First-principles data

* TiIrSi2 (P21/m), (010) surface, 4.0 Å film: GGA-PBEsol mean NN distance 2.484 angstrom, height difference between the highest and lowest nuclei in the film 2.611 angstrom, minimum nearest-neighbour distance 2.434 angstrom
* orthorhombic In4NAs2Sb (Pmm2): LAK (remark: doubtful: it includes the strain energy of another functional's geometry) formation energy from the elements -0.14 eV per atom
* triclinic KHInBP2O9 (P-1): GGA-PBE formation energy from the elements -2.12 eV per atom
* orthorhombic GaAlAs2 (Pmn21), (110) face, 10.8 Å thick layer: HSE06@PBE EA 3.75 eV
* BaCaF2Cl2 (P4mm): PBEsol0 computed widest gap in the density of states around E_F 7.078 eV, computed energy gap between occupied and unoccupied states 7.078 eV
* ZrSSe (P3m1), sheet, 3 layers: MACE-MPA-0+D3(BJ) (machine-learned potential) energy of cleavage 0.45 J/m²
* tetragonal Hf3Ge2 (P4/mbm), (100) face, 3.6 Å thick layer: GGA-PBEsol density of states N(E) averaged over approximately E_F ± 0.2 eV 1.412 states/eV per atom
* monoclinic LiCa4GaAs4 (Cm), (010) face, 6.4 Å thick layer: GGA-PBE EA 3.20 eV
* Ga4AlP5 (I-4m2): RPBE computed band gap 1.72 eV
* D022 TaPd3: GGA-PBE cell volume per atom 15.5 Å³ per atom [lab value: volume 15.01 Å³/atom (diffraction)]
* AuCuSnBi (Pmm2): GGA-PBE formation energy from the elements -0.02 eV per atom
* trigonal TaNbVN3 (P3m1): GGA-PBE density of states N(E) averaged over approximately E_F ± 0.4 eV 0.150 states/eV per atom
* NbWSi4 (Cmmm), (100) surface, 9.1 Å film: vdW-DF-cx work function Φ 4.08 eV
* trigonal Ga2AlAs2Sb (P3m1), (11-20) face, 6.3 Å thick layer: GGA-PBE EA 4.73 eV
* BaSr (Cmmm), (010) surface, 10.1 Å film: GGA-PBE density of states N(E) averaged over approximately E_F ± 0.2 eV 1.207 states/eV per atom
* titanium digermanide, slab cut parallel to the (010) plane, approximately 11 Å thick: GGA-PBEsol density of states N(E) averaged over approximately E_F ± 0.2 eV 0.523 states/eV per atom
* 2H-AgCoO2 (P63/mmc), (11-20) surface, 5.7 Å film: PET-MAD-S 1.6 (machine-learned potential) surface energy per unit area 1.69 J/m²
* trigonal TiMoN2 (P-3m1), (10-10) face, 9.9 Å thick layer: vdW-DF-cx (remark: doubtful: it includes the strain energy of another functional's geometry) surface energy per unit area 2.51 J/m²
* trigonal LiAg2 (P-3m1), (0001) face, 6.8 Å thick layer: rSCAN (remark: doubtful: it includes the strain energy of another functional's geometry) surface energy per unit area 0.73 J/m²
* monoclinic Al4PAs3 (Cm), (010) face, 4.0 Å thick layer: HSE06@PBE computed minimum direct band gap 2.890 eV
* hexagonal MgAu2Al (P63/mmc), Ga on the Al site, site fraction 1/8: GGA-PBE density of states N(E) averaged over approximately E_F ± 0.4 eV 0.227 states/eV per atom
* orthorhombic Al2InGaN2As2 (Cmm2): GGA-PBE density of states N(E) averaged over approximately E_F ± 0.4 eV 0.233 states/eV per atom
* tetragonal LaIrNiAs2 (P4/nmm): r²SCAN density of states N(E) averaged over approximately E_F ± 0.2 eV 0.496 states/eV per atom
* tetragonal platinum dibismuthide (I4/mmm), (100) face, 6.8 Å thick layer: GGA-PBEsol work function Φ 4.51 eV